Computed values

## V4ZnC2As [P-6m2], -1.5% uniaxial strain along [11-20]
r2SCAN results
average DOS within approximately ±0.2 eV of the Fermi level: 0.515 states/eV per atom
E_strain: 2.341 meV per atom
uniaxial stress (+ tensile, − compressive): -4.376 GPa

## Mn5Pt [Pmmm], on the lattice of Mn5Co
r2SCAN results
average DOS within approximately ±0.2 eV of the Fermi level: 0.825 states/eV per atom

## Ti3Nb3Pb2 [R32], on the lattice of Ti3Nb3Pt2
MS0 results
average DOS within approximately ±0.2 eV of the Fermi level: 1.262 states/eV per atom

## γ''-NbNi3 [I4/mmm], -1.5% biaxial strain in the (001) plane
r2SCAN results
average DOS within approximately ±0.2 eV of the Fermi level: 0.390 states/eV per atom
mean Fermi speed: 4.262 10⁵ m/s
E_strain: 6.208 meV per atom
average in-plane normal stress (+ tensile, − compressive): -5.416 GPa

## LaPtAl [C2/m], on the lattice of LaNiAl
OFR2 results
average DOS within approximately ±0.2 eV of the Fermi level: 0.473 states/eV per atom

## rock-salt InAs [Fm-3m], on the lattice of InP
HSEsol results
average DOS within approximately ±0.2 eV of the Fermi level: 0.411 states/eV per atom
mean Fermi speed: 9.774 10⁵ m/s
shear modulus (VRH average): 43.71 GPa
E_VRH: 117.5 GPa
C11: 252.7 GPa
C12: 61.34 GPa
lab value: unstrained InAs (F-43m): shear modulus = 29.5 GPa (isotropic average of measured elastic constants), Young's modulus = 74 GPa

## Pd5PbAs [P4/mmm], -2.4% biaxial strain in the (001) plane
AM05 results
remark: doubtful
average DOS within approximately ±0.2 eV of the Fermi level: 0.336 states/eV per atom

## Sr₂Ru₂CP₂ [C2/m, no. 12]
revTPSS results
average DOS within approximately ±0.2 eV of the Fermi level: 0.495 states/eV per atom

## ZrCoNiZn [F222, no. 22]
HSE06 results
average DOS within approximately ±0.2 eV of the Fermi level: 0.294 states/eV per atom
mean Fermi speed: 6.230 10⁵ m/s

## ScIn₂S₄ [R3̄m, no. 166]
r2SCAN+D3(BJ) results
average DOS within approximately ±0.2 eV of the Fermi level: 0.455 states/eV per atom

## GeSbTe₃ [R3m, no. 160]
vdW-DF2 results
average DOS within approximately ±0.2 eV of the Fermi level: 0.521 states/eV per atom

## CuMoF₆ [R3̄, no. 148]
MS-B86bl results
average DOS within approximately ±0.2 eV of the Fermi level: 0.679 states/eV per atom
near-EF spin polarization: 100 %
largest single-site spin moment (m_max): 1.350 μ_B